First-principles data

## Cd2SeTe (P4/mmm)
GGA-PBEsol results
DOS within ~0.2 eV of EF: 0.362 states/eV per atom
Fermi velocity averaged over the Fermi surface: 4.869 10⁵ m/s

## trigonal InGaAlN3 (P3m1)
GGA-PBEsol results
remark: doubtful
εs: 11.2

## hexagonal Na2Hg2CSe (P-6m2)
MACE-MPA-0 (machine-learned potential) results
heat of formation: 0.42 eV per atom

## CuAu-ordered GaAlN2, (110) biaxial strain, ε∥ = +3%, ε⊥ = 0
GGA-PBEsol results
remark: without LO-TO splitting
highest-frequency Γ mode without LO–TO splitting: 641 1/cm

## orthorhombic SiGe (Ama2), uniaxial strain ∥ [010]: +2%
HSE06@PBE results
theoretical band-gap energy: 0.89 eV
experimental value: Si0.5Ge0.5 (alloy, amorphous): optical gap 1.43 eV (film, hydrogenated a-Si,Ge:H, about 50 at.% Ge, magnetron sputtered, Tauc plot)

## Pb2HfTiO6 (P4mm)
MACE-MPA-0 (machine-learned potential) results
cell volume per atom: 14.0 Å³/atom

## Ir2Pt3PdSi3 (Amm2)
AM05 results
remark: doubtful: it includes the strain energy of another functional's geometry
heat of formation: -0.54 eV per atom

## monoclinic GeSi2N4 (Pm), under biaxial strain of +2.4% in the (100) plane
GGA-PBE results
cell volume per atom: 11.6 Å³/atom

## layered alpha-lithium aluminum oxide, under biaxial strain of -2.4% in the (0001) plane
LDA results
theoretical Eg^dir: 6.973 eV

## monoclinic Zn2SeTe (P2)
MACE-MPA-0 (machine-learned potential) results
Voigt–Reuss–Hill shear modulus: 26.63 GPa
polycrystalline Young's modulus (Hill): 69.34 GPa

## orthorhombic Pt2AgCu5 (Cmmm), under biaxial strain of +1.5% in the (010) plane
GGA-PBE results
strain energy per atom: 2.394 meV per atom
average in-plane stress (tensile positive): 1.779 GPa

## InGaSe2, sheet
r²SCAN results
remark: without LO-TO splitting
highest-frequency Γ mode without LO–TO splitting: 269 1/cm

## WSeS (tungsten sulfoselenide), ultrathin sheet, +1.5% uniaxial strain along the shortest lattice vector
HSE06@PBE results
remark: doubtful
ionization energy: 5.43 eV

## B1 aluminum nitride
GGA-PBEsol results
theoretical Eg^dir: 5.597 eV
experimental value: AlN (F-43m): smallest direct gap 5.93 eV (film, spectroscopic ellipsometry)

## BaTe2 (I4/mcm), +1% biaxial strain in the (001) plane
GGA-PBEsol results
lowest optical phonon frequency at Γ (imaginary shown as negative): -29.45 1/cm

## orthorhombic PdSbI (Pca21), under biaxial strain of -4.5% in the (001) plane
PBE+D3(BJ) results
a-axis lattice constant: 6.340 Å
b: 6.529 Å
lattice constant c: 7.134 Å
ρ: 7.987 g/cm³
mean nearest-neighbour distance: 2.657 Å
minimum first-shell coordination distance d_min of I: 2.723 Å